Within PBE, Li2 Nb1 O6 P1 in R3 is found to have a formation energy of -2.28 eV per atom. 1T-CrTe2 in P-3m1 was studied in SevenNet-0 (machine-learned potential) (remark: doubtful: it includes the strain energy of another functional's geometry), where its formation energy equals -0.26 eV per atom. Ce1 Pt2 Si2 in P4/nmm was studied in SCAN (remark: doubtful: it includes the strain energy of another functional's geometry), where its formation energy equals -1.31 eV per atom. CaZrO2I2 in P4mm was studied in SevenNet-0+D3(BJ) (machine-learned potential), where its formation energy equals -2.61 eV per atom. MnFe4Pt2Pd3 in Pm was studied in PBE, where its formation energy equals -0.14 eV per atom. wurtzite InP in P63mc was studied in r²SCAN (remark: doubtful: it includes the strain energy of another functional's geometry), where its formation energy equals -0.38 eV per atom. In experiments on InP (F-43m), the formation enthalpy is -22 kcal/mol. B1 C7 K1 in Amm2 was studied in PET-OMAD-S (machine-learned potential), where its formation energy equals -0.10 eV per atom. B1 N4 Sc1 Y2 in Cm was studied in revPBE (remark: doubtful: it includes the strain energy of another functional's geometry), where its formation energy equals -1.33 eV per atom. orthorhombic potassium niobate (input structure: Amm2 (No. 38)) was studied in MACE-MPA-0+D3(BJ) (machine-learned potential), where its formation energy equals -2.66 eV per atom. Experimentally, it has a formation enthalpy of -1336 kJ/mol (orthorhombic perovskite, powder, 298 K, oxide melt solution calorimetry with thermochemical cycle). LaYGa2O6 in P4/mmm was studied in SevenNet-0 (machine-learned potential), where its formation energy equals -2.56 eV per atom. Within PBEsol, HfO<sub>2</sub> (hafnium oxide) in P-3m1 (remark: doubtful: it includes the strain energy of another functional's geometry) is found to have a formation energy of -3.50 eV per atom. Experiment gives HfO2 (monoclinic, P21/c) a formation enthalpy of -1113 kJ/mol (298 K). Cd1 Pb1 Se1 Te1 in R3m was studied in PET-OMat-S (machine-learned potential), where its formation energy equals -0.42 eV per atom. Within PET-MAD-S 1.6 (machine-learned potential), Mg5 S3 Se2 in R3m is found to have a formation energy of -1.58 eV per atom. Within LDA, Co1 Hf1 Si1 in F-43m (remark: doubtful: it includes the strain energy of another functional's geometry) is found to have a formation energy of -0.64 eV per atom. As1 Li2 Mn3 O8 in C2/m was studied in PBE+U, where its formation energy equals -2.06 eV per atom. Mo1 S4 Ti1 in P-6m2 was studied in PBE+D3(BJ), where its formation energy equals -1.12 eV per atom. Y2HfGeO7 in Cm was studied in PBE (remark: doubtful: it includes the strain energy of another functional's geometry), where its formation energy equals -3.02 eV per atom. Sn4 Te5 Zn1 in I4/mmm was studied in PET-OMAD-S (machine-learned potential), where its formation energy equals -0.25 eV per atom. Within MACE-MPA-0 (machine-learned potential), 6H-silicon carbide in P6<sub>3</sub>mc (initial structure: P63mc) is found to have a formation energy of -0.28 eV per atom. Experimentally, it has a formation enthalpy of -65.2 kJ/mol (6H, 298 K). Mg1 S4 Se1 Zn4 in R3m was studied in PBEsol, where its formation energy equals -0.89 eV per atom. Within PBE, Pd<sub>2</sub>Si (palladium silicide) in P6<sub>3</sub>/mmc (remark: doubtful: it includes the strain energy of another functional's geometry) is found to have a formation energy of -0.43 eV per atom. In experiments on Pd2Si (P-62m), the formation enthalpy is -240 kJ/mol (298 K). HgF (mercurous fluoride) in I4/mmm was studied in LDA, where its formation energy equals -1.28 eV per atom. Experiment gives HgF (I4/mmm) a formation enthalpy of -246.2 kJ/mol (298 K). Pt4S3Se3Te2 in Pm was studied in PBEsol (remark: doubtful: it includes the strain energy of another functional's geometry), where its formation energy equals -0.22 eV per atom. As1 K1 Te2 in P4/mbm was studied in LDA (remark: doubtful: it includes the strain energy of another functional's geometry), where its formation energy equals -0.23 eV per atom.